When tetragonal Al1 Ge1 La1 (I4_1md) is calculated with PBEsol, the a is 4.309 Å, the length of lattice vector c is 14.74 Å, the crystallographic density Dx is 5.787 g/cc, the average nearest-neighbor distance is 2.726 Å, the shortest Al–neighbor distance in the first coordination shell is 2.457 Å and the maximum first-shell bond length around aluminum is 2.480 Å. Experiment gives it a = 4.339, c = 14.821 Å (tetragonal, ordered alpha-ThSi2 derivative, single crystal, 300 K, powder XRD).